First-principles data

PBEsol+SOC predicts that Mg₄As₂Se (space group P-6m2) has an atomic volume of 27.1 Å³ per atom.

LAK predicts that TaRu₃ (space group Pm-3m) ([110] axis strained uniaxially by +1.5%) has an atomic volume of 15.2 Å³ per atom.

PET-OMat-S (machine-learned potential) predicts that CdMnTe₂ (space group Cm) has an atomic volume of 34.1 Å³ per atom.

PBE gives Hf₅CN₄ (space group I4/m) (remark: doubtful: it includes the strain energy of another functional's geometry) an E_form of -1.65 eV per atom.

PBEsol predicts that Ru₂Pt (space group R32) has a unit-cell edge length a of 4.704 Å, a c of 13.03 Å, a density ρ of 15.86 g/cm³ and an average nearest-neighbour interatomic distance of 2.676 Å.

PBE predicts that Ga4AlN5 (space group I-4m2) (+1.5% biaxial strain in the (100) plane, other dimensions held) has an average nearest-neighbour interatomic distance of 1.967 Å, a d_min(N–first shell) of 1.926 Å and a d_max from N to its first coordination shell of 1.998 Å.

SevenNet-l3i5 (machine-learned potential) predicts that ScTaO₄ (space group Cmc2₁) has a lowest q = 0 optical phonon frequency ν_opt (minus sign if imaginary) of 28.62 cm^-1.

r2SCAN+rVV10 gives LaLuO₃ (space group P3m1) an atomic volume of 14.3 Å³ per atom.

PBE+D3(BJ) gives WMo₂S₄Se₂ (space group Cm) ([010] axis strained uniaxially by +0.75%) a hole effective mass (harmonic mean over directions) of 0.716 m₀, an E(ε) − E(0) of 0.589 meV/atom and a σ (uniaxial, tension positive) of 1.494 GPa.

rVV10 predicts that MgSnS₂ (space group P4/nmm) has an E_form of -0.84 eV per atom.

PBE0 predicts that CuAl₅S₈ (space group F-43m) has a computed minimum direct energy gap of 3.276 eV.

PBEsol gives SnPtCo₂O₄ (space group C2/m) ((001)-plane biaxial strain: +1.6%, cell clamped out of plane) an average nearest-neighbour interatomic distance of 1.961 Å, a d_min(Co–first shell) of 1.881 Å and a d_max from Co to its first coordination shell of 1.936 Å.

PBEsol predicts that ZrReSi (space group P-62m) has an atomic volume of 15.8 Å³ per atom.

PBEsol predicts that 4H-Ge (ε_biax = -1.5% in the (10-10) plane) has an atomic volume of 22.5 Å³ per atom. Experiment gives unstrained Ge (Fd-3m) a volume of 22.63 Å³/atom (diffraction).

PBE predicts that W₃MoS₄Se₄ (space group Pm) ([010] axis strained uniaxially by -1.5%) (remark: doubtful) has an average electron effective mass of 0.60 m₀.

GW (G0W0 from LDA) predicts that AlBN₂ (space group P-6m2) (at 4 GPa) has a computed minimum direct energy gap of 3.478 eV.

PBE+U predicts that Ba5MoMn4O15 (space group Cmmm) has a net magnetic moment μ of 0.56 Bohr magnetons per atom.

PET-OMat-S (machine-learned potential) predicts that NbWNiSi₆ (space group I4mm) has an elastic modulus C44 of 44.08 GPa, a Poisson's ratio ν_H in the Hill approximation of 0.303, a v_L (polycrystal) of 6.446 km s⁻¹, a shear sound speed (polycrystalline) of 3.428 km s⁻¹ and an elastic-constant Debye temperature T_D of 477.0 K.

LDA gives Ga3Al (space group I4/mmm) (at 4 GPa) a lowest q = 0 optical phonon frequency ν_opt (minus sign if imaginary) of 78.13 cm^-1.

PBE gives Li₆SiMoO₈ (space group Pm) (ε_biax = +1.5% in the (001) plane) (remark: doubtful) a hole effective mass (harmonic mean over directions) of 7.090 m₀.

r2SCAN gives CoNiSi₄ (space group R-3m) ([11-20] axis strained uniaxially by -0.75%) (remark: doubtful: it includes the strain energy of another functional's geometry) an E(ε) − E(0) of -0.755 meV/atom.

PBE predicts that LaZnSbSe (space group P4/nmm) has an E_form of -0.95 eV per atom.

GFN1-xTB (tight binding) predicts that TaSi₃Ge₄ (space group P-43m) has a bulk elastic modulus of 78 GPa.

LDA+SOC predicts that ordered AlP₀.₇₅As₀.₂₅ (space group P-4m2) (ε_biax = +1.5% in the (001) plane) (remark: doubtful) has an average electron effective mass of 0.34 m₀.